Calculated properties

Pb3In2O5Se (P4/mmm), at the lattice parameters of Ba3In2O5Se; EV93; electron effective mass 0.22 m_0
Cd3ZnSe4 (R3m); DFT-HSE06; elastic stiffness coefficient c13 35.46 GPa; elastic stiffness coefficient c33 91.73 GPa; elastic stiffness coefficient c44 15.92 GPa; Voigt-Reuss-Hill Poisson ratio ν_VRH 0.343; longitudinal sound speed in the polycrystalline material 3.761 km/s; aggregate shear-wave velocity VS 1.839 km/s
LiCa2AgCl6 (R3), under biaxial strain of +2% in the (0001) plane, other dimensions fixed; AM05; calculated Eg^dir 3.669 eV
CHF3 (P63), at 8 GPa; rVV10 (remark: doubtful: two programs disagree under rVV10); electron effective mass 3.12 m_0
MnNi5In4 (P4/mmm); PET-OMat-S (machine-learned potential); mean atomic volume 15 A^3/atom
Co4Ni5In (P4/mmm); MACE-MPA-0 (machine-learned potential); modulus of rigidity (Hill average) 77.93 GPa; VRH Young's modulus 204.0 GPa; elastic stiffness coefficient c11 286.6 GPa; elastic stiffness coefficient c12 86.25 GPa; elastic stiffness coefficient c13 156.9 GPa; elastic stiffness coefficient c33 226.9 GPa
Nb5Ni (Cmmm), uniaxial strain ε = -1% along [001]; MACE-MPA-0 (machine-learned potential); mean atomic volume 17 A^3/atom [expt.: unstrained Nb5Ni (Fd-3m): volume = 16.44 Å³/atom (diffraction)]
Ga5AlB2N8 (P3m1), external pressure of 3 GPa; CAM-B3LYP; calculated Eg 7.3 eV